First-principles data

Sr2MgMoO6 (I4/m) by DFT-PBEsol → mean atomic volume 12.2 Å3/atom [lab value: Sr2MgMoO6 (P-1): volume = 12.27 Å³/atom (diffraction)]
(100)-oriented C1 Ge2 Si1 surface (Pmn2_1, #31), 7.7 Å thick film by DFT-PBEsol → E_surf 1.41 J/m2
ordered HfSe0.75Te1.25 (P3m1, #156) by DFT (LDA) → density of states within about 0.4 eV of the Fermi energy 0.262 states/eV per atom
Al1 In1 N3 Sc1 (P3m1, #156), V(N)^× (next to 3 Al and 3 In), 24-atom cell, chemical potentials of the pure elements by DFT (LDA) → defect formation enthalpy ΔH_f 3.02 eV
Cd1 Mg1 P4 Sn2 (I-4, #82), Sb(Cd), 1 in every 4 substituted by PET-OMat-S (machine-learned potential) → ΔE_sub 1.81 eV
(100)-oriented Cu5 Pd1 surface (C2/m, #12), 12.7 Å thick film by MEAM (force field) → E_surf 1.02 J/m2
Hf3 N4 Nb1 (Pm-3m, #221) by DFT (LDA) → density of states within about 0.4 eV of the Fermi energy 0.371 states/eV per atom
Hf2 Re3 V1 (P6_3/mmc, #194) by SevenNet-l3i5 (machine-learned potential) → E_form -0.42 eV per atom
PbSiC2 (P3m1), Ga substituting for Si (site 2 of 3), 1 in 9 by PET-OMat-S+D3(BJ) (machine-learned potential) → ΔE_sub 0.88 eV
MoW3P4Br4, sheet by hybrid DFT (HSE06) (remark: doubtful: it includes the strain energy of another functional's geometry) → mixing enthalpy ΔH_mix with respect to MoPBr and WPBr in the same 2D structure -2.520 meV per atom
graphite (C) (P63/mmc), sheet, 5 layers by DFT (r2SCAN) → work function φ 4.31 eV [lab value: C (bilayer graphene on H-terminated SiC, P63/mmc): work function = 4.92 eV (few layers, 2 layers, frequency-modulated Kelvin probe force microscopy)]
(11-20)-oriented tantalum hemicarbide surface (R-3m, #166), 6.2 Å thick film by SevenNet-0 (machine-learned potential) → E_surf 3.02 J/m2
Rb2CO3 (P63/mcm), (10-11) surface, 4.1 Å film by DFT (r2SCAN) → E_surf 0.14 J/m2
(11-20)-oriented Mg1 S3 Zn2 surface (P3m1, #156), 5.8 Å thick film by DFT-PBEsol → E_vac − E_CBM 3.37 eV
(001)-oriented ullmannite-type PdSbS surface (P2_13, #198), 12.5 Å thick film by DFT-PBE (remark: doubtful: the gap is so narrow that the bands may be crossed or inverted) → theoretical E_g 0.05 eV
trigonal barium disilicide by DFT (LDA) → density of states within about 0.2 eV of the Fermi energy 0.336 states/eV per atom